Simulation summary

* FeCo2Pt [P4/mmm]: DFT-LDA net moment 1.6 μB per atom
* Y2GeO5 [Cmc2_1], ε_biax = +1% in the (001) plane: GGA-PBEsol static permittivity 15
* LiIrSe2 [R-3m], ε_biax = +1.5% in the (11-20) plane: r²SCAN volume 19 Å³ per atom
* InAl4P5 [I-4]: HISS+SOC calculated band gap 2.6 eV
* KMg4As3 [R-3m]: r²SCAN mean electron mass 0.17 electron masses
* TeO2 [Aea2]: rVV10 (remark: without LO-TO splitting) top optical phonon 567 cm⁻¹ [experiment: TeO2 (P43212): highest zone-centre phonon = 786 cm⁻¹ (single crystal, 85 K, Raman scattering)]
* Zr3C2 [R-3m], using the Ta3C2 cell parameters: GGA-PBEsol calculated band gap 0.0 eV
* Ag2CdSiS4 [Pmn21], -2.4% biaxial strain in the (010) plane: GGA-PBEsol calculated smallest direct gap 1.032 eV [experiment: unstrained Ag2CdSiS4 (Pmn21): band gap = 2.56 eV (powder, diffuse reflectance)]
* MgSn2ZnTe4 [C2/m]: GGA-PBEsol volume 28 Å³ per atom
* BaCu2TiO3Se [P1]: r²SCAN+D3(BJ)-ATM hole mass (harmonic mean over directions) 3.537 m_e
* TaZn3 [P-6m2]: GGA-PBEsol resistivity times mean free path, ρλ (in the basal plane) 7.981 10⁻¹⁶ Ω m², Poisson's ratio (Hill average) 0.352, longitudinal speed of sound in a polycrystal 4.130 km/s, transverse speed of sound in a polycrystal 1.974 km/s, elastic Debye temperature 266.9 K
* TiPdNiGa [F-43m], using the TiPdNiAl cell parameters: r²SCAN+rVV10 net moment 0.0 μB per atom
* MgSc2N [R-3m]: MACE-MPA-0 (machine-learned potential) bulk modulus 68 GPa
* BaCaMg6La4 [I4/mmm]: DFT-LDA density of states within about 0.4 eV of the Fermi level 1.021 states/eV per atom
* Na6OTe2 [P-3m1]: r²SCAN+D4 (remark: without LO-TO splitting) top optical phonon 379 cm⁻¹
* Sr2RuGa [R3m], -1.5% biaxial strain in the (0001) plane: r²SCAN density of states within about 0.2 eV of the Fermi level 0.743 states/eV per atom, mean Fermi velocity 4.064 10⁵ m/s, energy relative to the unstrained cell 5.108 meV/atom, mean in-plane stress, positive in tension -1.840 GPa
* Y6AsPS4 [C2/m]: HSE calculated band gap 0.0 eV
* Ba2LaTaO6 [R-3], +2.4% uniaxial strain along [1-100]: ωB97X (remark: doubtful: the cells may differ in a second way, such as a distortion that only some of them made, so their differences needn't come from the stated change) calculated band gap 10.2 eV
* MgZnSeTe [Cc]: r²SCAN mean electronic relative permittivity 5.769, long-wavelength refractive index (mean over directions) 2.402
* CuBi2MnO6 [C2/m]: BEEF-vdW (remark: not the ground state) volume 13 Å³ per atom
* Sc6AlN7 [Immm], ε_biax = -0.8% in the (001) plane: HSE longest distance from N to its first shell of neighbours 2.257 Å, strain normal to the (001) plane 0.351 %
* CH5NO2 [Pc], at p = 2 GPa: PET-MAD-S 1.6+D3(BJ) (machine-learned potential) volume 8 Å³ per atom
* Zr4Mo [I4/m]: PET-OMAD-S (machine-learned potential) volume 21 Å³ per atom
* SnP [R3m]: r²SCAN+D3(BJ) density 4.692 g/cm³, mean distance to the nearest neighbour 2.530 Å, lattice constant a 3.916 Å, lattice constant c 23.93 Å, mean distance from the Sn site to its 4 nearest neighbours 2.611 Å [experiment: SnP (GeP type, tetragonal, I4mm): density = 5.68 g/cm³ (high-pressure phase quenched to ambient, powder X-ray diffraction)]